Calculated properties

We ran PET-OMat-S (machine-learned potential) on GaAl$_2$ in I4/mmm (-0.8% uniaxial deformation along [100]) and found that its average volume per atom is 17.0 A^3/atom.
We ran SevenNet-0 (machine-learned potential) on Cr3Si-type V$_3$Ge and found that its average volume per atom is 13.5 A^3/atom. In the lab, it shows a volume of 13.69 Å³/atom (diffraction).
When Mn$_3$SnC in R$\bar{3}$m is calculated with GGA-PBE, the average volume per atom is 12.1 A^3/atom.
We ran PET-OMat-S (machine-learned potential) on HfSiC2 in P63mc and found that its average volume per atom is 13.4 A^3/atom.
When wurtzite boron phosphide (at 10 GPa) is calculated with GGA-PBEsol, the average volume per atom is 10.9 A^3/atom. Experimentally, BP (F-43m) at ambient pressure has a volume of 11.68 Å³/atom (diffraction).
When LiAg$_2$ in P$\bar{6}$2m (-1.2% uniaxial deformation along [1$\bar{1}$00]) is calculated with RPBE, the average volume per atom is 17.1 A^3/atom.
We ran GGA-PBEsol on δ-titanium nitride and found that its average volume per atom is 9.3 A^3/atom. In the lab, it shows a volume of 9.51 Å³/atom (diffraction).
When rhombohedral Ba$_2$BiTaO$_6$ ((0001) in-plane biaxial strain of +2%) is calculated with revTPSS, the average volume per atom is 16.3 A^3/atom.
We ran GGA-PBE on Nd$_2$Mn$_6$Fe$_6$P$_7$ in P$\bar{6}$ and found that its average volume per atom is 12.8 A^3/atom.
When In2AlP2As in Cm is calculated with GGA-PBEsol, the average volume per atom is 24.4 A^3/atom.
We ran GGA-PBE on zinc-blende aluminum nitride and found that its average volume per atom is 10.7 A^3/atom. In the lab, AlN (P63mc) shows a volume of 10.43 Å³/atom (diffraction).
When AgSn$_2$ in I4/mmm is calculated with TPSS, the average volume per atom is 23.4 A^3/atom.
We ran GGA-PBEsol on indium antimonide (InSb) in P4/mmm (at 1.5 GPa) and found that its average volume per atom is 27.3 A^3/atom. In experiments on InSb (F-43m) at ambient pressure, the volume is 33.98 Å³/atom (diffraction).
When VNbC2 in P-6m2 is calculated with LDA (remark: doubtful), the average volume per atom is 10.0 A^3/atom.
We ran GGA-PBE on ordered AlP$_{0.25}$Sb$_{0.75}$ in Pmm2 ((001) in-plane biaxial strain of +2%) and found that its average volume per atom is 28.2 A^3/atom.
When Zn$_4$SSe$_2$Te in P3m1 is calculated with GGA-PBE, the average volume per atom is 24.2 A^3/atom.
When Al$_2$B$_3$N$_4$P in Cm (at 1.5 GPa) is calculated with rev-vdW-DF2, the average volume per atom is 10.9 A^3/atom.
When K$_5$AgSe$_3$ in P$\bar{6}$2m is calculated with PBE+D3(BJ), the average volume per atom is 35.0 A^3/atom.
We ran r²SCAN on Co$_3$NiSi$_8$ in C2/m and found that its average volume per atom is 12.6 A^3/atom.
We ran GGA-PBE on WNiAu in P6$_3$/mmc and found that its average volume per atom is 14.5 A^3/atom.
When PbFCl in F$\bar{4}$3m is calculated with LDA, the average volume per atom is 21.9 A^3/atom. In the lab, PbFCl (P4/nmm) shows a volume of 20.31 Å³/atom (diffraction).
When SrAl$_2$HfO$_6$ in R32 (at 12 GPa) is calculated with GGA-PBEsol, the average volume per atom is 9.6 A^3/atom.
When WMoN2 in Pmm2 is calculated with GGA-PBEsol, the average volume per atom is 10.0 A^3/atom.
When GaScAlInN$_4$ in Cm is calculated with GGA-PBE, the average volume per atom is 10.7 A^3/atom.